Q: What does DFT-LDA give for rhombohedral ordered Mg0.75Zn0.25S (R-3m, No. 166)?
A: The atomic volume is 16.8 Å^3/atom.

Q: What does SevenNet-l3i5 (machine-learned potential) give for cubic Hf8CN (Fm-3m, No. 225)?
A: The atomic volume is 18.6 Å^3/atom.

Task: estimate the rVV10 result for tetragonal CHN (remark: doubtful: two programs disagree under rVV10).
Answer: atomic volume 12.7 Å^3/atom

Q: What does rVV10 give for tetragonal plumbous oxide (PbO) (I4/m, No. 87)?
A: The atomic volume is 23.2 Å^3/atom.
Measurements on PbO (P4/nmm) find a volume of 19.88 Å³/atom (300 K, diffraction).

Task: estimate the vdW-DF3-opt2 result for cubic Au3Ge (Pm-3m, No. 221).
Answer: atomic volume 17.9 Å^3/atom

Q: What does DFT (PBEsol) give for monoclinic CuHg2InTe4 (Cm, No. 8)?
A: The atomic volume is 31.9 Å^3/atom.

Task: estimate the r2SCAN meta-GGA result for monoclinic In4As2NP (Cm, No. 8) (at 1 GPa).
Answer: atomic volume 23.8 Å^3/atom

Q: What does r2SCAN meta-GGA give for monoclinic RbNaCdO2 (C2/m, No. 12)?
A: The atomic volume is 17.8 Å^3/atom.

Task: estimate the HISS result for monoclinic RbLiMg3O4 (Cm, No. 8).
Answer: atomic volume 12.5 Å^3/atom

Q: What does DFT (PBEsol) give for orthorhombic Rb4AuI3 (Cmmm, No. 65) (at 2 GPa)?
A: The atomic volume is 41.0 Å^3/atom.

Task: estimate the PET-MAD-S 1.6 (machine-learned potential) result for Ni3In2Ge (P6/mmm) (-1.6% biaxial strain in the (11-20) plane).
Answer: atomic volume 15.8 Å^3/atom

Task: estimate the r2SCAN meta-GGA result for tetragonal Au2Ag (I4/mmm, No. 139).
Answer: atomic volume 17.6 Å^3/atom

Task: estimate the DFT (PBEsol) result for tetragonal ordered Ta1.5Nb0.5Re (P4/mmm, No. 123).
Answer: atomic volume 16.4 Å^3/atom

Task: estimate the r2SCAN meta-GGA result for orthorhombic GaAl2BP4 (Pmm2, No. 25) (at 3 GPa).
Answer: atomic volume 17.5 Å^3/atom

Task: estimate the HSE06 hybrid DFT result for tetragonal Nb7Mo (P4/mmm, No. 123).
Answer: atomic volume 17.5 Å^3/atom

Q: What does r2SCAN meta-GGA give for monoclinic Cu2SiS3 (Cc, No. 9) (+1.2% uniaxial strain along [001])?
A: The atomic volume is 17.5 Å^3/atom.